First-principles data

Crystal; Symmetry; System; lab value; Functional; Remark; EA [eV]
Cs2NH5; Cm; (0 1 0) face, 6.6 Å thick layer; -; r2SCAN; -; 0.5
RbK5As2; P3m1; (11-20) surface, 11.5 Å film; -; LDA; -; 2.5
Cs3Bi2Cl9; P321; (0001) surface, 9.4 Å film; -; PBEsol; -; 3.2
HfZrTi2S8; -; Sn substituting for Ti in a sheet, 1 in 6; -; optB88-vdW; -; 6.0
ScBiO3; P21/c; (0 0 1) face, 3.8 Å thick layer; -; r²SCAN+rVV10; -; 1.9
Cd2SSe; Pmmn; (1 0 0) face, 3.9 Å thick layer; -; r²SCAN+D3(BJ)-ATM; -; 4.2
Fr2NiCl6; Fm-3m; (110) surface, 14.5 Å film; -; PBEsol; -; 5.9
InGa3N2Sb2; R3m; (11-20) face, 7.6 Å thick layer; -; r2SCAN; -; 4.5
NaSrBi; P-62m; (10-10) face, 21.6 Å thick layer; -; HSE06; -; 2.5
MoTe2; P63mc; sheet, thickness of 2 layers; MoTe2 (P63/mmc): electron affinity = 4.14 eV (film, 5.6 nm, UPS valence edge combined with the Tauc gap); HSE06; -; 3.7
InGa5Te4S2; Cm; sheet, 1 layer; -; HISS; doubtful; 3.5
Ag2MnCr2S6; C2/m; (010) surface, 10.2 Å film; -; HSE06; -; 4.8
CmCl3; P63/m; (0001) face, 4.1 Å thick layer; -; r2SCAN; -; 4.2
Ca2SCl2; R-3m; sheet, 1-layer slab; -; r²SCAN+D4; -; 3.2
MgBeSe2; I-42d; (110) surface, 8.0 Å film; -; LDA; -; 3.3
AuCoF6; -; neutral vacancy on the F sublattice (site 2 of 3) in a sheet, 32 atoms per supercell; -; LDA+U; doubtful; 7.6
TeS2; C2; sheet, 1 layer; -; sX-LDA; -; 4.0
Mg2CdZnSe4; P3m1; (11-20) face, 4.2 Å thick layer; -; PBEsol; -; 3.5
Hf3Zr2S4Se6; Cm; sheet, thickness of 2 layers; -; LDA; -; 5.5
Cd2ZnSe3; Imm2; (0 1 0) face, 6.3 Å thick layer; -; r2SCAN; -; 3.8
H3OBr; -; neutral vacancy on the O sublattice in a sheet, 35 atoms per supercell; -; HSE06; doubtful; 1.9
LaTaN2O; P21/m; (0 1 0) face, 5.8 Å thick layer; -; PBEsol; -; 2.0
BeCdSe2; Pna21; (0 1 0) face, 11.9 Å thick layer; -; TASK; -; 2.6
CaPb2Br6; C2/m; sheet, thickness of 2 layers; -; LDA; -; 4.1
NaLiZnTe2; P3m1; (11-20) face, 13.3 Å thick layer; -; LDA; -; 3.6
CaO2; Immm; (001) surface, 11.4 Å film; -; LDA; -; 2.4
CuAlSeTe; Cc; (010) surface, 16.3 Å film; -; WC; -; 3.7
BaCu2Sb2Se6; P-1; (010) surface, 13.6 Å film; -; HISS; -; 4.6
TiRhAs; F-43m; (110) surface, 8.2 Å film; -; HSE06; -; 3.7
YScN2; I41/amd; (1 1 0) face, 6.6 Å thick layer; -; r²SCAN+D3(BJ)-ATM; -; 1.7
orthorhombic LaYO3; Pnma; (100) surface, 6.0 Å film; -; HISS; -; 1.7
Mg3ZnO4; P4/nmm; (1 0 0) face, 6.0 Å thick layer; -; vdW-DF3-opt2; -; 3.7